We ran r2SCAN-L on Au3Sb2Sn in Fmmm, orthorhombic and found that its density of states within about 0.4 eV of the Fermi level is 0.468 states/eV per atom. We ran optB88-vdW on MgRh4Zn3Zr4 in I4mm, tetragonal (under uniaxial strain of -1.6% in the [001] direction) and found that its density of states within about 0.4 eV of the Fermi level is 0.618 states/eV per atom. We ran r2SCAN meta-GGA on TaVSn in Imma and found that its density of states within about 0.4 eV of the Fermi level is 0.722 states/eV per atom. We ran DFT-LDA on CoFe2Rh6Zr3 in C2/m, monoclinic (remark: not the ground state) and found that its density of states within about 0.4 eV of the Fermi level is 1.168 states/eV per atom, its spin polarisation near the Fermi level is -16.58 % and its largest spin moment on one atom is 2.203 μB. When TaNbPt10 in C2/m is calculated with WC, the density of states within about 0.4 eV of the Fermi level is 0.757 states/eV per atom. We ran MS-PBEl on PtSSe2TeZr in Cm, monoclinic and found that its density of states within about 0.4 eV of the Fermi level is 0.140 states/eV per atom. We ran DFT (PBEsol) on Cu2SiTe3 in Cm, monoclinic and found that its density of states within about 0.4 eV of the Fermi level is 0.184 states/eV per atom and its highest zone-centre vibration of the computed cell is 350.1 cm⁻¹. When AlRu6Ta2Zn3 in I4mm, tetragonal is calculated with DFT (PBEsol), the density of states within about 0.4 eV of the Fermi level is 0.685 states/eV per atom, the shear modulus (Hill average) is 102.7 GPa, the Young's modulus (Hill average) is 268.4 GPa, the highest zone-centre vibration of the computed cell is 319.7 cm⁻¹, the energy of mixing from TaRu3Al2 and TaRu3Zn2 in the P4/mmm structure is 5.922 meV/atom and the Poisson's ratio (Hill average) is 0.307. We ran rVV10 on Hf4S3Se2Te3 in P3m1, trigonal and found that its density of states within about 0.4 eV of the Fermi level is 0.437 states/eV per atom. We ran DFT (PBEsol) on CoCuLaLi in C2, monoclinic and found that its density of states within about 0.4 eV of the Fermi level is 0.561 states/eV per atom and its highest zone-centre vibration of the computed cell is 324.3 cm⁻¹. We ran r2SCAN+SOC on Pb5Si3 in Amm2, orthorhombic and found that its density of states within about 0.4 eV of the Fermi level is 0.392 states/eV per atom. When AlMo2Ti3 in P4/mmm, tetragonal is calculated with DFT (PBEsol), the density of states within about 0.4 eV of the Fermi level is 1.006 states/eV per atom. We ran DFT (PBEsol) on Al4C2Fe3MnY2 in Fmmm, orthorhombic and found that its density of states within about 0.4 eV of the Fermi level is 0.630 states/eV per atom. When C2GeTa2Zr5 in I4/mmm, tetragonal is calculated with r2SCAN meta-GGA, the density of states within about 0.4 eV of the Fermi level is 0.739 states/eV per atom and the highest zone-centre vibration of the computed cell is 583.0 cm⁻¹. We ran rMS-RPBEl on InPd3Sn2 in Cmmm, orthorhombic and found that its density of states within about 0.4 eV of the Fermi level is 0.334 states/eV per atom. We ran DFT (PBEsol) on As3Cd4Cu4P in I4mm, tetragonal and found that its density of states within about 0.4 eV of the Fermi level is 0.271 states/eV per atom. We ran SG4 on Ta2NbV3Mn6 in Cmmm and found that its density of states within about 0.4 eV of the Fermi level is 0.490 states/eV per atom and its energy of mixing from NbVMn2 and TaVMn2 in the P4/mmm structure is 0.339 meV/atom. When MnO in R3m (on the lattice of CoO) is calculated with DFT-LDA, the density of states within about 0.4 eV of the Fermi level is 0.555 states/eV per atom and the largest spin moment on one atom is 3.413 μB. In experiments on unstrained MnO (Fm-3m), the ordered moment is 4.79 μB (for Mn). We ran DFT (PBEsol) on Pt2Pd2Ag in C2/m and found that its density of states within about 0.4 eV of the Fermi level is 1.383 states/eV per atom and its highest zone-centre vibration of the computed cell is 218.4 cm⁻¹. We ran DFT (PBEsol) on NbRu2Ti in C2/m, monoclinic and found that its density of states within about 0.4 eV of the Fermi level is 1.124 states/eV per atom. When eta-manganese(II) nitride (-2.4% uniaxial deformation along [001], cell otherwise fixed) is calculated with r2SCAN+rVV10, the density of states within about 0.4 eV of the Fermi level is 0.327 states/eV per atom and the largest spin moment on one atom is 3.438 μB. In experiments on unstrained Mn3N2 (I4/mmm), the ordered moment is 3.4 μB (for Mn, 11 K, neutron powder diffraction). When YGe2 in Fddd is calculated with r2SCAN meta-GGA, the density of states within about 0.4 eV of the Fermi level is 0.340 states/eV per atom and the highest zone-centre vibration of the computed cell is 228.6 cm⁻¹. When AgAl in Pmma, orthorhombic is calculated with DFT (PBEsol), the density of states within about 0.4 eV of the Fermi level is 0.218 states/eV per atom, the shear modulus (Hill average) is 38.76 GPa, the Young's modulus (Hill average) is 103.5 GPa, the Poisson's ratio (Hill average) is 0.335, the longitudinal speed of sound in a polycrystal is 4.740 km/s and the transverse speed of sound in a polycrystal is 2.362 km/s. We ran SG4 on Ga2SbSe in C2/m, monoclinic and found that its density of states within about 0.4 eV of the Fermi level is 0.370 states/eV per atom. We ran rVV10 on HfTiTe6 in Pm and found that its density of states within about 0.4 eV of the Fermi level is 0.366 states/eV per atom, its shear modulus (Hill average) is 15.27 GPa, its Young's modulus (Hill average) is 40.00 GPa, its highest zone-centre vibration of the computed cell is 234.3 cm⁻¹, its energy of mixing from HfTe3 and TiTe3 in the P21/m structure is 4.351 meV/atom and its Poisson's ratio (Hill average) is 0.309. When Pt3Cu in P4/mmm is calculated with r2SCAN meta-GGA, the density of states within about 0.4 eV of the Fermi level is 1.170 states/eV per atom. We ran r2SCAN+SOC on Al2Ga4N4PSb in Cm, monoclinic (ε_biax = +1.5% in the (100) plane) and found that its density of states within about 0.4 eV of the Fermi level is 0.081 states/eV per atom, its energy relative to the unstrained cell is 6.145 meV/atom and its mean in-plane stress, positive in tension is 4.338 GPa. When MnP2 in P6/mmm is calculated with optB86b-vdW+SOC (remark: not the ground state), the density of states within about 0.4 eV of the Fermi level is 0.838 states/eV per atom, the largest spin moment on one atom is 3.500 μB and the largest orbital moment on one atom, in size is 0.021 μB. When Hf4MgZn in P4/mmm, tetragonal is calculated with HSE06 hybrid DFT, the density of states within about 0.4 eV of the Fermi level is 0.530 states/eV per atom. We ran r2SCAN meta-GGA on Ge4Nb3TiZr4 in I-42m, tetragonal and found that its density of states within about 0.4 eV of the Fermi level is 0.516 states/eV per atom. When PrPt5 in Cmmm, orthorhombic is calculated with r2SCAN meta-GGA, the density of states within about 0.4 eV of the Fermi level is 0.869 states/eV per atom, the spin polarisation near the Fermi level is 28.66 % and the largest spin moment on one atom is 1.959 μB. When AlAs2BGaN in Cm, monoclinic is calculated with AM05, the density of states within about 0.4 eV of the Fermi level is 0.079 states/eV per atom.